compound	symmetry	system	measured	method	remark	result
Cd4Te3Se	P-43m, cubic	on the lattice of Hg4Te3Se	-	PBEsol	-	m_e* 0.05 m0
Ru2RhPt	P3m1, trigonal	-	-	optB88-vdW	-	N(E) within ~0.2 eV of E_F 1.236 states/eV per atom
AlGaV2Se8	C2, monoclinic	-0.75% biaxial strain in the (001) plane	-	r2SCAN+D3(BJ)-ATM	doubtful: it includes the strain energy of another functional's geometry	strain energy per atom 2.090 meV per atom
GeF4	I4/mmm, tetragonal	at 2 GPa	-	HSE06@PBE	-	calculated min. direct gap 6.421 eV
Sn3GeO8	Pmmm, orthorhombic	-	-	HSE06@PBE	-	calculated bandgap energy 2.5 eV
Ti2MoCN2	Imm2, orthorhombic	-	-	PET-OMAD-S (machine-learned potential)	-	bulk modulus B 269 GPa
MoVC2	Pmma, orthorhombic	+0.5% biaxial strain in the (010) plane	-	PET-MAD-S 1.6 (machine-learned potential)	-	volume 10 Å³ per atom
D022 TaAl3	-	-	volume = 15.75 Å³/atom (293 K, diffraction)	optB88-vdW	-	volume 16 Å³ per atom
tetragonal zircon BiVO4	I4_1/amd, tetragonal	-	-	PBE	-	calculated bandgap energy 2.6 eV
Ge4Sn2S4TeSe	Amm2, orthorhombic	-	-	PBE	-	ρ 4.949 g/cm3; mean nearest-neighbour distance 2.601 Å; unit cell dimension a 5.747 Å; b 5.747 Å; unit-cell parameter c 17.53 Å; Ge-site bond distance averaged over the first neighbor shell 2.864 Å
PbSrTi2O6	P4mm, tetragonal	on the lattice of BaSrTi2O6	-	PBE	-	calculated min. direct gap 2.439 eV
Tl2Al2SO3	R-3m, rhombohedral	-	-	SevenNet-0 (machine-learned potential)	-	softest optical mode frequency at q = 0 (negative if unstable) -151.2 1/cm
TaP	I4_1md, tetragonal	-	-	PBEsol	-	softest optical mode frequency at q = 0 (negative if unstable) 143.4 1/cm
Ba2SrZr3O9	P4/mmm, tetragonal	-	-	MACE-MPA-0 (machine-learned potential)	-	formation energy -3.4 eV/atom
NiAuIn2	C2/m	-	-	PET-OMat-S (machine-learned potential)	-	formation energy -0.2 eV/atom
BiOF	R-3m, rhombohedral	-	BiOF (P4/nmm): band gap = 3.4 eV	HSE06@PBE	-	calculated bandgap energy 4.2 eV
EuFe2PAs	I4mm	-	-	r2SCAN+rVV10	-	calculated bandgap energy 0.0 eV
LiAlI4	P-4m2	-	-	PBE+D3(BJ)	doubtful: the cell is unstable against strain in DFT	c11 22.78 GPa; c12 31.50 GPa; c13 23.52 GPa; c33 21.32 GPa; c44 7.70 GPa
GaAl2N3	P-3m1, trigonal	+2.4% biaxial strain in the (10-10) plane	-	PBEsol	-	ε_s 35
TaS2	-	two-dimensional crystal, -2.4% biaxial strain in its plane	-	WC+SOC	-	N(E) within ~0.2 eV of E_F 0.682 states/eV per atom
B1 SrS	-	+2.4% biaxial strain in the (110) plane	unstrained SrS (Fm-3m): volume = 27.26 Å³/atom (diffraction)	PBE+D3	-	volume 29 Å³ per atom
MgSnN2	P3m1, trigonal	-	-	PBE	-	volume 14 Å³ per atom
LaAlTa2O8	P2, monoclinic	-	-	PBE0	-	calculated bandgap energy 5.8 eV
K2InGaSe4	I-42m	-	-	mBJ	-	m_e* 0.45 m0